{"compound": "CoB", "space_group": "Pnma, No. 62", "system": "+3% (010) biaxial strain", "method": "HSEsol", "V/N [A^3/atom]": 7.5, "experiment": "unstrained CoB (Pnma): volume = 7.86 Å³/atom (diffraction)"}
{"compound": "YRuIr", "space_group": "Imma, No. 74", "system": "-1.5% (001) biaxial strain", "method": "HSE06 hybrid DFT", "V/N [A^3/atom]": 17.4}